DFT results

Q: What does GGA-PBE give for the (100) facet of GeSe2 in Fdd2, no. 43 (9.8 Å film)?
A: The calculated band gap E_g is 1.18 eV.
In the lab, bulk GeSe2 (amorphous) shows an optical gap of 2.25 eV.

Q: What does HSE06@PBE give for a sheet of GaS in R3m, no. 160 (4 layers)?
A: The calculated band gap E_g is 2.45 eV.
When GaS (3-layer polytype, R3m) is measured, the band gap is 2.53 eV (nanostructure, optical).

Task: estimate the GGA-PBE result for GeSiO4 in Pmn21, no. 31.
Answer: calculated band gap E_g 2.71 eV

Task: estimate the GGA-PBE result for InGaN2 in Cm, no. 8.
Answer: calculated band gap E_g 0.50 eV
Experimentally, In0.5Ga0.5N (alloy, wurtzite, P63mc) has a band gap of 1.75 eV (film, 295 K, optical absorption).

Q: What does GGA-PBEsol give for ZrWTi2C4 in R-3m, no. 166?
A: The calculated band gap E_g is 0.00 eV.

Q: What does GGA-PBE give for the (110) facet of rock salt BaS in Fm-3m, no. 225 (9.1 Å film)?
A: The calculated band gap E_g is 2.19 eV.
Measurements on bulk BaS (NaCl type, Fm-3m) find a band gap of 3.81 eV (single crystal, 2 K, indirect, X conduction band to Gamma valence band).

Task: estimate the GGA-PBEsol result for the (0001) facet of Ni2In3 in P-3m1, no. 164 (10.6 Å film).
Answer: calculated band gap E_g 0.00 eV

Q: What does PW91 give for YNi2Si2 in I4/mmm, no. 139?
A: The calculated band gap E_g is 0.00 eV.